First-principles data

When high tridymite (silica) (-0.8% isotropic strain within the (10-10) plane) is calculated with r2SCAN meta-GGA, the cell volume per atom is 17 Å³ per atom. Measurements on unstrained SiO2 (P63/mmc) find a volume of 15.23 Å³/atom (diffraction).
We ran DFT (PBEsol) on In$_{5}$P$_{2}$AsBi$_{2}$ in No. 8 and found that its cell volume per atom is 30 Å³ per atom.
We ran MACE-MPA-0 (machine-learned potential) on Sc2InGaO6 in R3 (R3 order with 46% unlike pairs) and found that its cell volume per atom is 12 Å³ per atom.
We ran PBE+D3 on K$_{4}$ZnP$_{2}$ in No. 166 and found that its cell volume per atom is 34 Å³ per atom. When K4ZnP2 (R-3m) is measured, the volume is 34.53 Å³/atom (diffraction).
We ran PET-OMAD-S (machine-learned potential) on RbSn2AsBr2 in P-6m2, #187 and found that its cell volume per atom is 31 Å³ per atom.
When Rb$_{2}$BaZnF$_{6}$ in No. 123 is calculated with DFT (PBE), the cell volume per atom is 21 Å³ per atom.
When TaHf$_{2}$NbGe$_{4}$ in No. 47 is calculated with DFT (PBEsol), the cell volume per atom is 17 Å³ per atom.
We ran MACE-MPA-0 (machine-learned potential) on Hf$_{2}$SnSiO$_{8}$ in No. 119 and found that its cell volume per atom is 12 Å³ per atom.